## ZrTaN2 (P-6m2)
PET-OMat-S (machine-learned potential) results
shear modulus (VRH average): 152.6 GPa
isotropic Young's modulus in the Voigt–Reuss–Hill (VRH) scheme: 390.0 GPa
C11: 522.4 GPa
C12: 177.2 GPa
C13: 176.9 GPa
C33: 526.0 GPa

## vanadium metal (#229)
PET-OMat-S (machine-learned potential) results
shear modulus (VRH average): 11.83 GPa
isotropic Young's modulus in the Voigt–Reuss–Hill (VRH) scheme: 34.67 GPa
C11: 236.1 GPa
C12: 130.8 GPa
C44: 1.16 GPa
Voigt-Reuss-Hill Poisson ratio ν<sub>VRH</sub>: 0.465
measured: shear modulus = 46.4 GPa, Young's modulus = 127 GPa, C11 = 228 GPa (single crystal, 298 K, adiabatic), C12 = 119 GPa (single crystal, 300 K), C44 = 42.5 GPa (single crystal, 293 K, ultrasonic), Poisson's ratio = 0.36 (bcc)

## cubic dirubidium selenide, biaxially strained by -0.75% in the (001) plane
DFT (PBEsol) results
shear modulus (VRH average): 7.07 GPa
isotropic Young's modulus in the Voigt–Reuss–Hill (VRH) scheme: 18.52 GPa
E<sub>strain</sub>: 0.538 meV per atom
average in-plane normal stress (+ tensile, − compressive): -0.217 GPa
Voigt-Reuss-Hill Poisson ratio ν<sub>VRH</sub>: 0.310

## α2-trititanium aluminide, under 3 GPa pressure
DFT (PBEsol) results
shear modulus (VRH average): 63.63 GPa
isotropic Young's modulus in the Voigt–Reuss–Hill (VRH) scheme: 164.6 GPa
C11: 212.2 GPa
C12: 102.2 GPa
C13: 76.53 GPa
C33: 263.1 GPa
measured: Ti3Al (P63/mmc) at ambient pressure: shear modulus = 59 GPa, Young's modulus = 145 GPa (polycrystal, 298 K, stoichiometric binary), C11 = 183.2 GPa (single crystal, rectangular parallelepiped resonance), C12 = 87.8 GPa, C13 = 62.6 GPa (single crystal, rectangular parallelepiped resonance), C33 = 225.1 GPa (single crystal, rectangular parallelepiped resonance)

## wurtzite cadmium monosulfide
LDA+U results
shear modulus (VRH average): 18.09 GPa
isotropic Young's modulus in the Voigt–Reuss–Hill (VRH) scheme: 49.83 GPa
C11: 92.88 GPa
C12: 58.13 GPa
C13: 50.62 GPa
measured: shear modulus = 15 GPa, Young's modulus = 42 GPa, C11 = 83.1 GPa (single crystal, 298 K), C12 = 52.12 GPa (quoted from Bolef et al.), C13 = 48 GPa (wurtzite, single crystal, isothermal, static bending and torsion)

## LaYSn6 (Fm-3m)
PET-OMAD-S (machine-learned potential) results
shear modulus (VRH average): 14.20 GPa
isotropic Young's modulus in the Voigt–Reuss–Hill (VRH) scheme: 39.38 GPa
max. Γ phonon freq. (computed cell): 153.1 1/cm
formation energy referenced to the Pm-3m phases of LaSn<sub>3</sub> and YSn<sub>3</sub>: 6.683 meV per atom
Voigt-Reuss-Hill Poisson ratio ν<sub>VRH</sub>: 0.386

## hexagonal WC (P-6m2)
PET-OMAD-S (machine-learned potential) results
shear modulus (VRH average): 256.7 GPa
isotropic Young's modulus in the Voigt–Reuss–Hill (VRH) scheme: 625.2 GPa
C11: 652.2 GPa
C12: 190.7 GPa
C13: 203.7 GPa
C33: 844.9 GPa
measured: shear modulus = 270 GPa (ceramic, typical value), Young's modulus = 703 GPa (298 K), C11 = 720 GPa (single crystal, ultrasonic pulse-echo), C12 = 254 GPa (single crystal), C13 = 267 GPa (single crystal), C33 = 972 GPa (single crystal, ultrasonic pulse-echo)

## carbon (#227), under 9 GPa pressure
DFT (PBE) results
shear modulus (VRH average): 538.9 GPa
isotropic Young's modulus in the Voigt–Reuss–Hill (VRH) scheme: 1167 GPa
C11: 1098 GPa
C12: 150.0 GPa
C44: 587.3 GPa
measured: C (diamond, Fd-3m) at ambient pressure: shear modulus = 535 GPa (isotropic average), Young's modulus = 1000 GPa, C11 = 1076 GPa (single crystal, 293 K, ultrasonic), C12 = 125 GPa (single crystal, 298 K, adiabatic), C44 = 576 GPa (single crystal, 298 K, adiabatic)

## D022 TiAl3 (I4/mmm), at 3 GPa
PET-OMAD-S (machine-learned potential) results
shear modulus (VRH average): 89.90 GPa
isotropic Young's modulus in the Voigt–Reuss–Hill (VRH) scheme: 213.6 GPa
C11: 203.8 GPa
C12: 92.14 GPa
C13: 53.14 GPa
C33: 222.5 GPa
measured: TiAl3 (tI8, I4/mmm) at ambient pressure: shear modulus = 93 GPa (polycrystal, average of single-crystal constants); TiAl3 (tetragonal, I4/mmm) at ambient pressure: C11 = 217.7 GPa (single crystal), C12 = 57.7 GPa (single crystal), C13 = 45.5 GPa (single crystal), C33 = 217.5 GPa (single crystal); TiAl3 (I4/mmm) at ambient pressure: Young's modulus = 215 GPa

## strontium magnesium oxide (SrMg<sub>3</sub>O<sub>4</sub>) (#221)
SevenNet-l3i5+D3(BJ) (machine-learned potential) results
shear modulus (VRH average): 83.82 GPa
isotropic Young's modulus in the Voigt–Reuss–Hill (VRH) scheme: 202.9 GPa
Voigt-Reuss-Hill Poisson ratio ν<sub>VRH</sub>: 0.210
polycrystalline longitudinal elastic wave velocity v<sub>l</sub>: 7.635 km s⁻¹
v<sub>t</sub> (polycrystal): 4.624 km s⁻¹
elastic Debye temperature θ<sub>D</sub>: 666.7 K

## antifluorite dipotassium telluride, biaxially strained by +1% in the (001) plane
DFT (PBEsol) results
shear modulus (VRH average): 6.95 GPa
isotropic Young's modulus in the Voigt–Reuss–Hill (VRH) scheme: 17.82 GPa
E<sub>strain</sub>: 0.510 meV per atom
average in-plane normal stress (+ tensile, − compressive): 0.258 GPa
Voigt-Reuss-Hill Poisson ratio ν<sub>VRH</sub>: 0.283

## chalcopyrite copper gallium ditelluride (#122)
DFT (PBEsol) results
shear modulus (VRH average): 26.58 GPa
isotropic Young's modulus in the Voigt–Reuss–Hill (VRH) scheme: 68.88 GPa
C11: 79.38 GPa
C12: 45.02 GPa
C13: 44.59 GPa
C33: 78.52 GPa
measured: Young's modulus = 60.4 GPa (chalcopyrite, ultrasound)

## galena (PbS) (Fm-3m)
DFT (PBEsol) results
shear modulus (VRH average): 33.00 GPa
isotropic Young's modulus in the Voigt–Reuss–Hill (VRH) scheme: 83.66 GPa
C11: 148.6 GPa
C12: 15.69 GPa
C44: 19.79 GPa
Voigt-Reuss-Hill Poisson ratio ν<sub>VRH</sub>: 0.268
measured: shear modulus = 34.3 GPa (isotropic-solid value), Young's modulus = 84 GPa (cubic, polycrystal, 293 K, isotropic average from single-crystal data), C11 = 127 GPa (galena, single crystal, 298 K), C12 = 29.8 GPa (300 K), C44 = 25 GPa (galena, single crystal, 298 K), Poisson's ratio = 0.267 (isotropic-solid value)

## mercury(II) telluride (#216)
DFT (PBEsol) results
shear modulus (VRH average): 13.77 GPa
isotropic Young's modulus in the Voigt–Reuss–Hill (VRH) scheme: 37.28 GPa
C11: 52.74 GPa
C12: 37.44 GPa
C44: 20.39 GPa
max. Γ phonon freq. (computed cell): 133.8 1/cm
measured: shear modulus = 14.6 GPa (290 K, Hill average from single-crystal stiffnesses), Young's modulus = 39.4 GPa (290 K, Hill average from single-crystal stiffnesses), C11 = 53.61 GPa (sphalerite, 300 K), C12 = 35.8 GPa (zincblende, 300 K), C44 = 21.1 GPa (single crystal)

## pyrite copper disulphide
PET-OMAD-S (machine-learned potential) results
shear modulus (VRH average): 29.89 GPa
isotropic Young's modulus in the Voigt–Reuss–Hill (VRH) scheme: 80.91 GPa
C11: 117.0 GPa
C12: 79.69 GPa
C44: 40.97 GPa
Voigt-Reuss-Hill Poisson ratio ν<sub>VRH</sub>: 0.354

## HfTiN2 (R3m)
PET-OMat-S (machine-learned potential) results
shear modulus (VRH average): 80.07 GPa
isotropic Young's modulus in the Voigt–Reuss–Hill (VRH) scheme: 210.5 GPa
C11: 308.6 GPa
C12: 137.4 GPa
C13: 122.2 GPa
C33: 323.6 GPa

## ScInN2 (P4/mmm), 1 + 1 superlattice
PET-OMat-S (machine-learned potential) results
shear modulus (VRH average): 111.2 GPa
isotropic Young's modulus in the Voigt–Reuss–Hill (VRH) scheme: 275.9 GPa
Voigt-Reuss-Hill Poisson ratio ν<sub>VRH</sub>: 0.240
polycrystalline longitudinal elastic wave velocity v<sub>l</sub>: 7.173 km s⁻¹
v<sub>t</sub> (polycrystal): 4.193 km s⁻¹
elastic Debye temperature θ<sub>D</sub>: 599.3 K

## GaAlN2 (R-3m)
DFT (PBEsol) results
shear modulus (VRH average): 179.9 GPa
isotropic Young's modulus in the Voigt–Reuss–Hill (VRH) scheme: 435.0 GPa
C11: 547.3 GPa
C12: 121.9 GPa
C13: 77.51 GPa

## InGa<sub>2</sub>PBi<sub>2</sub> (#119)
PET-OMat-S (machine-learned potential) results
shear modulus (VRH average): 16.48 GPa
isotropic Young's modulus in the Voigt–Reuss–Hill (VRH) scheme: 43.36 GPa
C11: 60.18 GPa
C12: 24.54 GPa
C13: 32.74 GPa
C33: 52.11 GPa

## Ag-Ni compound AgNi (#164)
PET-OMat-S (machine-learned potential) results
shear modulus (VRH average): 36.55 GPa
isotropic Young's modulus in the Voigt–Reuss–Hill (VRH) scheme: 99.90 GPa
C11: 187.1 GPa
C12: 115.0 GPa
C13: 80.85 GPa
C33: 196.6 GPa

## Ruddlesden-Popper Ba2ZrO4 (I4/mmm)
DFT (PBEsol) results
shear modulus (VRH average): 59.04 GPa
isotropic Young's modulus in the Voigt–Reuss–Hill (VRH) scheme: 151.9 GPa
C11: 233.6 GPa
C12: 56.60 GPa
C13: 71.30 GPa

## TaSiAs (#129)
PET-OMAD-S (machine-learned potential) results
shear modulus (VRH average): 94.72 GPa
isotropic Young's modulus in the Voigt–Reuss–Hill (VRH) scheme: 237.9 GPa
C11: 242.2 GPa
C12: 125.4 GPa
C13: 104.5 GPa
C33: 311.1 GPa

## ZrGeC<sub>2</sub> (#160)
DFT (PBEsol) results
shear modulus (VRH average): 41.84 GPa
isotropic Young's modulus in the Voigt–Reuss–Hill (VRH) scheme: 114.9 GPa
C11: 261.5 GPa
C12: 86.32 GPa
C13: 87.47 GPa

## thallium bismuth disulfide (#166)
DFT (PBEsol) results
shear modulus (VRH average): 24.72 GPa
isotropic Young's modulus in the Voigt–Reuss–Hill (VRH) scheme: 63.22 GPa
C11: 87.27 GPa
C12: 26.36 GPa
C13: 35.03 GPa